Simulation summary

At the r2SCAN+rVV10 level, Tl3VS4 [I-43m] shows an average volume per atom of 26.4 Å3/atom. When it is measured, the volume is 26.41 Å³/atom (diffraction).
According to revTPSS, ZrB12 [Fm-3m] has an average volume per atom of 7.7 Å3/atom. In the lab, it shows a volume of 7.81 Å³/atom (140 K, diffraction).